Simulation summary

| formula | symmetry | system | experiment | method | remark | electrical resistivity at 300 K [μΩ cm] |
|---|---|---|---|---|---|---|
| B2 TiRu | Pm-3m | - | - | DFT-PBEsol | - | 5.1 |
| CrB-type calcium monosilicide | - | 6 GPa | CaSi (Cmcm) at ambient pressure: resistivity 282 μΩ cm (polycrystal, 273 K) | DFT-PBEsol | - | 28.1 |
| AlB2-type ScB2 | P6/mmm | at 3 GPa | ScB2 (P6/mmm) at ambient pressure: resistivity 15 μΩ cm (295 K) | DFT-r2SCAN | - | 8.3 |
| Ni-Al compound NiAl2 | P-3m1 | - | - | DFT-PBEsol | - | 7.2 |
| B1 tantalum(IV) carbide | - | 8 GPa | TaC (Fm-3m) at ambient pressure: resistivity 25 μΩ cm (295 K, handbook value) | DFT-r2SCAN | - | 17.4 |
| B2 ruthenium monoaluminide | Pm-3m | - | resistivity 14.3 μΩ cm (polycrystal, 300 K, van der Pauw) | DFT-r2SCAN | - | 6.9 |
| B2 MgAu | Pm-3m | -1.6% uniaxial strain along [001] | - | DFT-PBEsol | - | 5.7 |
| RhAl (rhodium aluminide) | P3m1 | - | - | DFT-PBEsol | - | 11.6 |
| fluorite-type AuGa2 | - | 10 GPa | AuGa2 (Fm-3m) at ambient pressure: resistivity 12.9 μΩ cm (293 K, quoted from Jan and Pearson) | DFT-PBEsol | doubtful | 8.1 |
| Ir-Pt-Ni-Al compound IrPtNiAl3 | P4mm | - | - | DFT-r2SCAN | - | 13.0 |
| shandite-type Ni3Sn2S2 | R-3m | at 7.5 GPa | Ni3Sn2S2 (R-3m) at ambient pressure: resistivity 40 μΩ cm (polycrystal, 98% dense, 300 K, Linseis LSR3-800) | DFT-PBEsol | - | 30.4 |
| Mo-W compound MoW2 | P-3m1 | using the TiW2 cell parameters | - | DFT-PBEsol | - | 5.3 |